Computed values

Formula	Symmetry	Theory	Result	experimental value
YTiN₂	P4/mmm	PBEsol	polycrystalline transverse sound velocity 5.184 km/s; Debye temperature (elastic) 748.5 K	-
NaNCO	R3m	SevenNet-0 (machine-learned potential)	formation energy per atom -1.02 eV atom⁻¹	formation enthalpy = -405 kJ/mol (298.15 K, critically evaluated thermochemical data)